Calculated properties

FeSi2 (space group #12) | r²SCAN | volume 12 Å³ per atom [experimental value: FeSi2 (P4/mmm): volume = 12.47 Å³/atom (diffraction)]
FeCu3C6N6 (space group #162), under biaxial strain of -1.5% in the (11-20) plane | r²SCAN | volume 16 Å³ per atom
FePtPdCu (space group #119) | EAM (force field) | volume 13 Å³ per atom
Mn4PtPd2Ni3 (space group #99) | MACE-MPA-0 (machine-learned potential) | volume 14 Å³ per atom
ScPdSn (space group P-62m) | PET-OMat-S (machine-learned potential) | volume 20 Å³ per atom
SrPbCu4O6 (space group #12), -4.5% [100] uniaxial strain | r²SCAN | volume 13 Å³ per atom
Hf3Zr3GaBi2 (space group #189), under biaxial strain of +3% in the (11-20) plane | GGA-PBEsol | volume 22 Å³ per atom
Pt2Ge3Se5 (space group #166) | r²SCAN | volume 20 Å³ per atom
Ti3W3Al2C4 (space group #156), -0.8% [0001] uniaxial strain | LDA | volume 12 Å³ per atom
Fe (space group #225), +1.5% [111] uniaxial strain | rMS-RPBEl (remark: doubtful) | volume 12 Å³ per atom [experimental value: unstrained Fe (Fm-3m): volume = 11.58 Å³/atom (diffraction)]
CS2 (space group #60), under 6 GPa pressure | r2SCAN+D3(BJ) | volume 19 Å³ per atom
Ga2Al2N3P (space group #160), under biaxial strain of -0.5% in the (0001) plane | r²SCAN | volume 13 Å³ per atom
HfZr5GaSb2 (space group Amm2), -3% biaxial strain in the (001) plane | PET-OMAD-S (machine-learned potential) | volume 21 Å³ per atom
HRhS2 (space group #31) | LDA | volume 15 Å³ per atom
MoMnAs (space group P-43m) | GGA-PBEsol | volume 15 Å³ per atom
ordered Ta0.5Nb0.5N (space group #164) | optB88-vdW | volume 11 Å³ per atom
Y2BiO2 (space group I4/mmm), at 7.5 GPa | LDA | volume 18 Å³ per atom
Mn2Pd3Al (space group #99) | GGA-PBEsol | volume 14 Å³ per atom
Ga7N3As3Sb (space group Imm2) | PET-OMAD-S (machine-learned potential) | volume 18 Å³ per atom
Hf2NbGe2 (space group P4/mbm) | GGA-PBEsol | volume 18 Å³ per atom
vacancy-ordered double perovskite Rb2SeBr6 (space group Fm-3m), -1.2% uniaxial strain along [111] | HSE | volume 34 Å³ per atom
Hf4Nb4Mo (space group I4/mmm), +1.2% uniaxial strain along [100] | GGA-PBEsol | volume 19 Å³ per atom
Pt2Zn (space group #227) | PET-OMAD-S (machine-learned potential) | volume 16 Å³ per atom
ordered Si0.5Ge0.3Sn0.2 (space group #8), +1.5% [001] uniaxial strain | SevenNet-0 (machine-learned potential) | volume 24 Å³ per atom
CH3N3O2Se (space group #2) | r2SCAN+D3(BJ) | volume 12 Å³ per atom
A-type Y2O3 | HSE | volume 13 Å³ per atom [experimental value: Y2O3 (Ia-3): volume = 14.91 Å³/atom (diffraction)]
BaAg2SiSe2Te2 (space group #42), +3% [001] uniaxial strain | GGA-PBEsol | volume 28 Å³ per atom
ordered Mg0.25Hg0.75Se (space group #12) | SG4 | volume 23 Å³ per atom
WPt5 (space group P4/mmm) | optB88-vdW | volume 16 Å³ per atom
MoRu6Co (space group #35), +1.6% [010] uniaxial strain | GGA-PBEsol | volume 13 Å³ per atom
C5H11NO2 (space group #14) | r2SCAN+D3(BJ) | volume 8 Å³ per atom [experimental value: volume = 8.79 Å³/atom (100 K, diffraction)]
V3Fe4Ga (space group Pmmm) | rVV10 | volume 12 Å³ per atom